First-principles data

type-I clathrate Na$_{4}$Si$_{23}$ was studied in r2SCAN meta-GGA, where its average volume per atom equals 19.6 Å³/atom. When it is measured, the volume is 19.64 Å³/atom (diffraction).
AgLa$_{2}$Pt (P4/mmm) was studied in r2SCAN meta-GGA, where its DOS(E$_{F}$) equals 1.01 per eV per atom.
Within r2SCAN meta-GGA, Cs2AgGaF6 (Fm-3m) is found to have a Ga 4p electron count per atom (filled states) of 0.6, a normalized first moment of the occupied Ga 4p projected density of states about the VBM of -4.80 eV, a F 2p electron count per atom (filled states) of 5.7 and a normalized first moment of the occupied F 2p projected density of states about the VBM of -3.00 eV.
Within r2SCAN meta-GGA, Y2AuZn5 (Cmcm) is found to have an Y 4d partial density of states at the Fermi level per eV per Y atom of 0.97, an Au 5d partial density of states at the Fermi level per eV per Au atom of 0.068 and a Zn 3d partial density of states at the Fermi level per eV per Zn atom of 0.009.
FeMnY$_{2}$ (R3m) was studied in r²SCAN+rVV10, where its CIELAB lightness equals 75, its a* equals 1, its b* coordinate in CIELAB colour space equals 2 and its C* equals 2.
Within r2SCAN meta-GGA, LaYSi3 (Cmcm) is found to have a real part of the relative permittivity at 633 nm of -3.3 and an imaginary relative permittivity (2nk) at 633 nm of 17.
Cl$_{6}$KNiRu (P312) was studied in r²SCAN+U+rVV10, where its mean net atomic charge of K from Bader analysis equals 0.88 e, its mean net atomic charge of Ni from Bader analysis equals 1.17 e, its mean net atomic charge of Ru from Bader analysis equals 1.23 e and its mean net atomic charge of Cl from Bader analysis equals -0.55 e.
Within r2SCAN meta-GGA, Ba$_{2}$Ce$_{3}$O$_{8}$ (C2/m) is found to have a formation energy per atom of -3.41 eV atom⁻¹.
Within r2SCAN meta-GGA, LaMg$_{9}$Rh$_{3}$ (C2/m) is found to have an average volume per atom of 19.9 Å³/atom.
AuCa$_{2}$In$_{2}$Pd$_{3}$ (P3m1) was studied in r2SCAN meta-GGA, where its formation energy per atom equals -0.71 eV atom⁻¹.
Within r2SCAN meta-GGA, Au$_{6}$GaMg$_{2}$ (P4$_{2}$/mnm) is found to have an ε″ (interband, 3 eV) of 6.2 and an ε″ (interband, 5 eV) of 4.5.
Within r2SCAN meta-GGA, Au$_{2}$GaY (P6$_{3}$/mmc) is found to have a Ga 4p electron count per atom (filled states) of 2.5 and a band center ε_4p − E$_{F}$ of occupied Ga states of -3.26 eV.
AgCu$_{2}$Sc$_{8}$ (C2/m) was studied in r2SCAN meta-GGA, where its mean net atomic charge of Cu from Bader analysis equals -1.65 e and its mean net atomic charge of Ag from Bader analysis equals -2.17 e.
Ag$_{2}$PSe$_{5}$ (P1) was studied in r²SCAN+rVV10, where its bare plasma frequency ω$_{pl}$ equals 2.21 eV, its RMS Fermi velocity equals 3.79 ×10⁵ m/s, its resistivity–mean free path product (ρλ) equals 39.3 ×10⁻¹⁶ Ω m², its minimum plasma frequency equals 1.24 eV, its maximum Drude plasma frequency equals 2.99 eV and its ρ$_{0λ}$ along the best axis equals 21.5 ×10⁻¹⁶ Ω m².
Within r²SCAN+U, Co$_{2}$Na$_{9}$O$_{7}$ (Pca2$_{1}$) is found to have an average volume per atom of 13.1 Å³/atom. Experimentally, it has a volume of 13.39 Å³/atom (diffraction).
Within r2SCAN meta-GGA, CaNiRuP2 (I-4m2) is found to have a Ca 3d partial density of states at the Fermi level per eV per Ca atom of 0.20, a Ni 3d partial density of states at the Fermi level per eV per Ni atom of 0.32, a Ru 4d partial density of states at the Fermi level per eV per Ru atom of 0.53 and a P 3p partial density of states at the Fermi level per eV per P atom of 0.18.
Al$_{4}$Ca$_{2}$Cu$_{3}$Ga (P$\bar{4}$m2) was studied in r2SCAN meta-GGA, where its stiffness coefficient c$_{11}$ equals 131 GPa, its stiffness coefficient c$_{12}$ equals 30.1 GPa, its stiffness coefficient c$_{13}$ equals 64.1 GPa, its stiffness coefficient c$_{33}$ equals 104 GPa, its stiffness coefficient c$_{44}$ equals 26.7 GPa and its stiffness coefficient c$_{66}$ equals 35.5 GPa.
Within r2SCAN meta-GGA, Fe$_{3}$RuY$_{2}$ (P6$_{3}$/mmc) is found to have a magnetic moment per atom of 1.15 μB per atom.
Within r²SCAN+U, Sr2FeGe2O7 (P21212) is found to have a bulk modulus B of 80 GPa.
Within r²SCAN+U, manganese dihydrogen diphosphate (C2/c) is found to have a bulk modulus B of 63 GPa.
Within r²SCAN+rVV10, Cl$_{8}$K$_{3}$LiMg$_{2}$ (P$\bar{3}$m1) is found to have a minimum magnesium–chlorine bond distance d$_{min}$ of 2.27 Å, a minimum lithium–chlorine bond distance d$_{min}$ of 2.53 Å and a minimum potassium–chlorine bond distance d$_{min}$ of 2.94 Å.
Within r2SCAN meta-GGA, Cu$_{2}$HgSe$_{4}$Si (I$\bar{4}$2m) is found to have a m*$_{DOS}$ (electrons) of 0.064 m₀, an effective density of states at the conduction band edge at room temperature of 4e+17 cm^-3, an energy separation to the next conduction band of 1.76 eV, an effective mass of holes of 0.77 m₀, a m$_{h}$* (DOS) of 1.6 m₀ and an effective density of states for holes at room temperature of 5e+19 cm^-3.
LaPd3Si (P4mm) was studied in r2SCAN meta-GGA, where its ε″ (interband, 3 eV) equals 12 and its ε″ (interband, 5 eV) equals 6.4.
Cs$_{2}$PaScTe$_{4}$ (P2/m) was studied in r²SCAN+rVV10, where its magnetic moment per atom equals 0.00 μB per atom.